Computed values

Formula	Space group	System	Theory	Remark	Result	experiment
B6Nb2Sc	No. 191	-	PET-OMat-S (machine-learned potential)	-	shear modulus (Hill average) 222.0 GPa; Young's modulus (Hill average) 507.9 GPa; elastic constant C11 562.9 GPa; elastic constant C12 45.78 GPa; elastic constant C13 134.3 GPa; elastic constant C33 391.4 GPa	-
AlAs2In3Sb2	No. 35	-0.5% uniaxial strain along [010]	BEEF-vdW	without LO-TO splitting	top optical phonon 291 cm-1	-
Pd3Zn	Pm-3m	+0.75% biaxial strain in the (001) plane	r2SCAN-L	-	density of states within about 0.2 eV of the Fermi level 1.067 states/eV per atom; mean Fermi velocity 3.454 10⁵ m/s; energy relative to the unstrained cell 0.035 meV/atom; mean in-plane stress, positive in tension 0.463 GPa	-
SiC	P-6m2	-1% uniaxial strain along [0001]	rev-vdW-DF2	-	volume 14 Å³/atom	unstrained SiC (R3m): volume 10.33 Å³/atom (diffraction)
AsGa6P2Sb3	No. 12	on the lattice of In6AsP2Sb3	DFT (PBEsol)	without LO-TO splitting	top optical phonon 209 cm-1	-
Mg2N3V	No. 15	-	mBJ	-	theoretical band gap 1.1 eV	-
K3Rb3S2Se3Te	No. 146	-0.75% uniaxial strain along [1-100]	PET-OMat-S (machine-learned potential)	-	energy relative to the unstrained cell 0.130 meV/atom; uniaxial stress, positive in tension -0.145 GPa	-
Ag3Co2Ti3	No. 189	-	PET-OMat-S (machine-learned potential)	-	volume 15 Å³/atom	-
Cl6Cu2Si	No. 146	-	DFT (LDA)	doubtful	hole mass (harmonic mean over directions) 2.776 m_e	-
Hf3NSc	No. 63	-	r2SCAN+SOC	doubtful: it includes the strain energy of another functional's geometry	energy of formation -0.8 eV/atom	-
NbTaW2	No. 225	-	SevenNet-0 (machine-learned potential)	-	energy of formation -0.2 eV/atom	-
FeNb3Ti2	No. 166	-	PET-OMat-S (machine-learned potential)	-	volume 17 Å³/atom	-